First-principles data

Q: What does r2SCAN+SOC give for Ag2SnBiTe4 [P2/m]?
A: The DOS near EF (about ±0.4 eV) is 0.305 states/eV per atom.

Task: estimate the DFT-PBEsol result for a Re_Si center in Mn5Si3-type Y5Si3 (substitution level 1/12).
Answer: substitution energy E_sub 2.85 eV

Q: What does DFT (r2SCAN) give for the (110) face of TmNiSb [F-43m, no. 216] (4.4-Å-thick slab) (remark: doubtful: the cell isn't fully relaxed)?
A: The computed VBM–CBM gap is 0.00 eV.
As measured, bulk TmNiSb (F-43m) has a band gap of 0.26 eV (polycrystal, 97% dense, Arrhenius fit of the intrinsic resistivity above 750 K).

Q: What does sX-LDA give for a (101) thin film of BaCaAsF (ca. 8 Å thick, in the ordered crystal's own setting, outermost Ca sites occupied by Zn)?
A: The CBM depth below vacuum is 3.15 eV.

Task: estimate the DFT (r2SCAN) result for a Ca_Hf center (13-fold site) in Hf5Te4 [I4/m, no. 87] (substitution level 1/15).
Answer: length of lattice vector a 10.79 angstrom, unit-cell parameter c 3.842 angstrom, average distance from the dopant site to its 13 nearest neighbors 3.355 angstrom and per-atom volume change ΔV/V0 2.731 %

Q: What does DFT-PBEsol give for the (110) face of MgIrAgIn [F-43m, no. 216] (9.1-Å-thick slab)?
A: The electron work function is 4.33 eV.

Task: estimate the DFT (r2SCAN) result for BaSrCaLaTe4 [P2/m, no. 10].
Answer: mean bond length at the Ba site for 6-fold coordination 3.442 angstrom and mean bond length at the Sr site for 6-fold coordination 3.356 angstrom

Task: estimate the hybrid DFT (HSE06) result for Bi3CuSiSe7 [P63, no. 173].
Answer: computed VBM–CBM gap 1.93 eV